[Boltzmann equation in the hybrid HSE06] GeO₂ (space group P2/m, monoclinic), temperature: 300: orientationally averaged κ_ph at T = 300 K from the BTE with HSE06 force constants = 26.18 W m-1 K-1, HSE06 lattice thermal conductivity along the least conductive direction at 300 K = 15.93 W m-1 K-1, lattice thermal conductivity anisotropy κ_max/κ_min at 300 K (HSE06) = 2.7, mean phonon Γ/ω (HSE06, 300 K) = 1.0 %, HSE06 BTE fraction of phonon thermal conductivity arising from intermode tunneling at 300 K = 2.90 %; vs experiment: GeO2 (P42/mnm): thermal conductivity = 52.9 W/(m K) (film, 1100 nm, along c, 300 K, time-domain thermoreflectance)
[r²SCAN+rVV10] HgS (space group C2/c, monoclinic): E_form = -0.23 eV per atom; vs experiment: HgS (phase not stated): formation enthalpy = -13.9 kcal/mol (298 K)
[r²SCAN, with HSE06's ε∞] BaRu2O6 (space group P-31m): wavenumber of the highest vibrational mode at the Brillouin zone center with TO–LO splitting = 694 cm^-1, Δn(0) = 1.37
[r²SCAN] YScO₃ (space group Ibca, orthorhombic): theoretical electronic band gap = 4.54 eV; vs experiment: YScO3 (phase not stated): band gap = 5.8 eV (film, co-sputtered on Ge)